DFT results

LuOI (lutetium oxyiodide) [P4/nmm], ε_biax = +2% in the (001) plane; PBE+D3(BJ); volume 23 Å³ per atom [experiment: unstrained LuOI (P4/nmm): volume 22.80 Å³/atom (293 K, diffraction)]
lead mercury selenide Pb2HgSe3 [P-3m1], 3 GPa; MACE-MPA-0 (machine-learned potential); volume 26 Å³ per atom
lanthanum scandium aluminum oxide La2ScAlO6 [P4/mmm]; HSEsol; theoretical smallest direct gap 4.284 eV
cadmium zinc sulfide CdZnS2 [P-6m2], starting from the Amm2 structure; DFT-PBEsol; volume 22 Å³ per atom
gadolinium rhodium tin silicide Gd3Rh9Sn3Si2 [P-62m]; PBE+U; largest spin moment on one atom 6.910 μB
1T-TaSe2 [P-3m1], -1% biaxial strain in the (0001) plane; PBE+D3(BJ) (remark: without LO-TO splitting); top optical phonon 272 cm⁻¹
manganese cobalt arsenide MnCoAs [P4/nmm]; AM05 (remark: doubtful); density of states within about 0.2 eV of the Fermi level 0.357 states/eV per atom; spin polarisation near the Fermi level -23.05 %
barium hafnium lead oxide Ba3HfPb2O9 [P4/mmm], 3 GPa; DFT-PBEsol (remark: doubtful); density of states within about 0.4 eV of the Fermi level 0.042 states/eV per atom
zinc-blende HgSe [F-43m]; MACE-MPA-0 (machine-learned potential) (remark: without LO-TO splitting); top optical phonon 104 cm⁻¹ [experiment: highest zone-centre phonon 133 cm⁻¹ (90 K, Raman scattering)]
Be5S4Se [I-4m2]; hybrid DFT (HSE06); theoretical smallest direct gap 3.902 eV
cadmium zinc indium oxide CdZn2In2O6 [R3m]; DFT-PBE; volume 14 Å³ per atom
GeBi2Te4, nanosheet, +0.8% in-plane uniaxial strain perpendicular to the shortest lattice vector; HSE06@PBE; ionization potential 5.5 eV